Simulation summary

With PBE+D3(BJ), we obtain for ScInGeS (P3m1) a density of states within about 0.2 eV of the Fermi level of 0.211 states/eV per atom, a mean Fermi velocity of 2.773 10⁵ m/s, a shear modulus (Hill average) of 20.75 GPa, a Young's modulus (Hill average) of 55.01 GPa, an elastic constant C11 of 84.53 GPa and an elastic constant C12 of 55.39 GPa.

Calculations on B2 ScAl (+2.4% biaxial strain in the (001) plane) with GGA-PBEsol yield a density of states within about 0.2 eV of the Fermi level of 0.423 states/eV per atom, a mean Fermi velocity of 4.442 10⁵ m/s, an energy relative to the unstrained cell of 4.449 meV/atom and a mean in-plane stress, positive in tension of 1.686 GPa.

With revPBE+D3(BJ), we obtain for tetragonal SrAl4 (I4/mmm) (-1.5% uniaxial strain along [001]) a density of states within about 0.2 eV of the Fermi level of 0.233 states/eV per atom, an energy relative to the unstrained cell of 1.812 meV/atom and a uniaxial stress, positive in tension of -1.830 GPa.

Calculations on InGaSb2 (P3m1) (+1% uniaxial strain along [11-20]) with PET-OMat-S (machine-learned potential) yield an energy relative to the unstrained cell of 0.502 meV/atom and a uniaxial stress, positive in tension of 0.515 GPa.

Calculations on tetragonal ordered Sc0.5Al0.5N (I-42d) with r2SCAN+rVV10 yield a calculated band gap of 3.1 eV.

With PBE+D3, we obtain for monoclinic Si8C7Ge (Pm) a density of states within about 0.4 eV of the Fermi level of 0.076 states/eV per atom.

Calculations on CsCl-type CuZr with EAM (force field) (remark: doubtful) yield an energy relative to the Cm structure of -90.05 meV/atom.

With r²SCAN, we obtain for rhombohedral LiAgF2 (R-3m) (-3% uniaxial strain along [1-100]) a volume of 12 Å³ per atom.

With r²SCAN, we obtain for monoclinic ZrSn2PtSe8 (C2/m) (on the lattice of ZrSn2PtS8) a mean distance to the nearest neighbour of 2.566 Å and a mean distance from the Se site to its 3 nearest neighbours of 2.626 Å.

With PET-OMat-S (machine-learned potential), we obtain for trigonal SnSi5 (P31m) a volume of 23 Å³ per atom.

Calculations on V6AuSi (Pm-3) with MACE-MPA-0 (machine-learned potential) yield a lowest optical phonon at the zone centre (negative if imaginary) of 101.2 cm⁻¹.

Calculations on rhombohedral BeMg3Hg3Se7 (R3m) (on the lattice of BeMg3Hg3S7) with PBEsol+D3(BJ) yield a hole mass (harmonic mean over directions) of 0.225 m_e.

With HSE06@PBE, we obtain for Rb3Ge3Br2ClI6 (Cm) (+1.5% biaxial strain in the (001) plane, other dimensions held) a calculated smallest direct gap of 1.060 eV.

With GGA-PBEsol, we obtain for tetragonal tantalum tetratelluride (P4/mcc) (-1.2% biaxial strain in the (001) plane) a strain normal to the (001) plane of 0.262 %.

Calculations on Ir7Pt (Cmmm) (-2.4% biaxial strain in the (010) plane) with r²SCAN yield a longest distance from Pt to its first shell of neighbours of 2.734 Å and a strain normal to the (010) plane of 2.097 %.

With r²SCAN, we obtain for trigonal Ag6Cr2GeF18 (P321) a net magnetic moment of 0.1 μB per atom.

With r²SCAN, we obtain for alpha-sodium molybdate (+0.5% uniaxial strain along [001]) (remark: doubtful) a mean electron effective mass of 4.86 electron masses.

Calculations on TlBiSe2 (R-3m) with r²SCAN yield a density of 7.862 g/cm³, a mean distance to the nearest neighbour of 3.047 Å, a lattice constant a of 4.277 Å, a lattice constant c of 22.85 Å and a mean distance from the Se site to its 6 nearest neighbours of 3.125 Å. When it is measured, a = 4.24, c = 22.33 Å (rhombohedral, hexagonal axes).

With GGA-PBEsol, we obtain for half-Heusler VFeSb a density of 8.082 g/cm³, a mean distance to the nearest neighbour of 2.480 Å, a lattice constant a of 5.727 Å and a mean distance from the V site to its 4 nearest neighbours of 2.480 Å. In experiments on it, a = 5.83 Å (half-Heusler).

Calculations on tetragonal TaMoN (P4/nmm) (-2.25% biaxial strain in the (110) plane) with r²SCAN yield a lattice constant a of 3.066 Å, a lattice constant c of 7.659 Å, a density of 13.43 g/cm³, a mean distance to the nearest neighbour of 2.154 Å, a shortest distance from Ta to its first shell of neighbours of 2.155 Å and a longest distance from Ta to its first shell of neighbours of 2.231 Å. When unstrained TaMoN (P4/nmm) is measured, a = 3.081, c = 7.8 Å (diffraction).

Calculations on tetragonal Ag2La2Si3O10 (I4/mmm) (on the lattice of Na2La2Si3O10) with r²SCAN yield a mean electron effective mass of 0.61 electron masses.

With HSE06@PBE, we obtain for paraguanajuatite (bismuth selenide) a calculated smallest direct gap of 0.516 eV. In experiments on Bi2Se3 (R-3m), the band gap is 0.3 eV (298 K).

With PBE+D3(BJ), we obtain for Pt3SSe5 (R3) a volume of 19 Å³ per atom.

With r²SCAN, we obtain for cubic AlBiO3 a density of 8.890 g/cm³, a mean distance to the nearest neighbour of 2.034 Å, a lattice constant a of 3.757 Å and a mean distance from the Al site to its 6 nearest neighbours of 1.879 Å. As measured, AlBiO3 (perovskite, R3c) has a density of 8.201 g/cm³ (from unit-cell volume).